First-principles data

Crystal, Space group, System, Method, Result, experiment
Ta₄RuP, P4/mcc, -, PBEsol, mean atomic volume 16 Å^3/atom, -
Mn2AuHg, Fm-3m, -, r2SCAN, mass per unit volume 12.15 g/cm^3; decomposition energy ΔEd (compound minus competing phases) 112 meV atom⁻¹; cohesive energy of the solid 2.73 eV/atom; DOS at EF 0.43 per eV per atom, -
Ba₃SnSi₂O₉, C2/c, -, HSE06, computed energy gap 4.8 eV, -
GaGeSiAs, R3m, -, r2SCAN, optical permittivity ε_opt 12.54; lowest Γ-point optical vibrational wavenumber 72 1/cm; maximum phonon frequency ω_max at Γ (with NAC) 405 1/cm; Pekar factor 1/ε∞ − 1/ε_0 0.0052, -
SrCdS₂, R3̄m, -, r2SCAN, heat of formation -1.6 eV/atom, -
stannous oxide, Iba2, start: r²SCAN, GW (G0W0@r2SCAN), computed energy gap 2.5 eV, SnO (P4/nmm): band gap = 0.7 eV
La₂C₂I, P3₁21, -, r2SCAN, mean atomic volume 24 Å^3/atom, -
SrLaCrS₄, I4mm, -, r2SCAN+rVV10, heat of formation -1.9 eV/atom, -
SrMg₇P, I4mm, -, "r2SCAN, for the best-conducting or the mean polarisation", lowest plasmon energy for the most conductive or the average polarisation 11.90 eV, -
BiMnSe2I, C2/m, -, r2SCAN+rVV10, maximum local magnetic moment 4.41 μB; saturation magnetization 0.00 T; energy change from FM to the most stable non-FM ordering -25 meV per magnetic atom, -
K₂AgSb, R3m, -, r2SCAN with spin-orbit coupling, r²SCAN-calculated overall uniaxial share of spin polarisation at the conduction band edge 50 %; valley splitting Δv of the valence band edge at the r²SCAN level 0.000 meV, -
barium diiodide, Fm3̄m, -, r2SCAN+rVV10, static relative permittivity 8, -
RaIF, P4/nmm, -, r2SCAN, mass per unit volume 6.56 g/cm^3; decomposition energy ΔEd (compound minus competing phases) -70 meV atom⁻¹; cohesive energy of the solid 4.34 eV/atom, -
AgWO₃(OH)·H₂O, P2₁, -, r2SCAN+rVV10, heat of formation -1.4 eV/atom, -
Bi2SnTe2, I4/mmm, -, r2SCAN, mean atomic volume 33 Å^3/atom, -
ScHfCuZn, P4mm, -, PBEsol, mass per unit volume 8.58 g/cm^3; DOS at EF 1.12 per eV per atom, -
iodine(V) oxide, Cm, -, r2SCAN, heat of formation -0.2 eV/atom, I2O5 (P21/c): formation enthalpy = -158.2 kJ/mol
CaMgAu, I4/mmm, -, PBEsol, mass per unit volume 6.18 g/cm^3; DOS at EF 0.52 per eV per atom, -
BaBeGeO₄, P3, -, r2SCAN, total magnetic moment per atom 0.0 μ_B/atom, -
ordered ZrSe₁.₅S₀.₅, R3̄m, -, "r2SCAN with independent particles and r2SCAN's gap, at long wavelengths", static birefringence Δn (IPA) 0.155; zero-frequency IPA refractive index n(0) 3.35, -
δ-Pd2Al3, P-3m1, -, r2SCAN, mean atomic volume 16 Å^3/atom, -
LuYBr3Cl3, R3, -, r2SCAN+rVV10, mass per unit volume 4.05 g/cm^3; decomposition energy ΔEd (compound minus competing phases) 8 meV atom⁻¹; cohesive energy of the solid 4.54 eV/atom, -
Ba₅Mg₄₄P₁₀, Cmmm, -, r2SCAN, total magnetic moment per atom 0.0 μ_B/atom, -
CaAg₂(CN)₄, P2/m, -, r2SCAN, static relative permittivity 5, -
K2AgAsCl6, I4/m, -, r2SCAN+rVV10, electron effective mass 0.54 m_e, -
PbLa2S4, Pnma, -, "r2SCAN, of the electrons alone, at long wavelengths", optical anisotropy Δn 0.073; refractive index 2.683, -
MnPdAs, P6̄2m, "double counting: fixed, kelvin: 600", PBEsol+DMFT at 600 K with a fixed double counting, share of the density of states projected onto magnetic ions at the poorer gap edge in dynamical mean-field theory (0 if there is no gap or a wide band sets it) 0.0 %, -
antiperovskite Mn3SnN, Pm-3m, "double counting: fixed, kelvin: 600", PBEsol+DMFT at 600 K with a fixed double counting, share of the density of states projected onto magnetic ions at the poorer gap edge in dynamical mean-field theory (0 if there is no gap or a wide band sets it) 0.0 %, -
Hg₂UO₄, P2/m, -, r2SCAN+rVV10, electron effective mass 3.99 m_e, -
Sc₂AlSi₃, Amm2, "wavelength: 633, thickness: 10", PBEsol, smallest principal plasma frequency ħω_p 4.09 eV; reflectivity R(λ = 633 nm) 59 %; plasmonic quality factor −ε1/ε2 at 633 nm 0.07; lightness L* 80; color coordinate a* 1; CIELAB b* 4, -
WSi, P2₁3, -, PBEsol, intrinsic resistivity at 300 K 65 uOhm cm, -
KYBeSe3, Cmcm, -, HSE06, computed energy gap 2.9 eV, -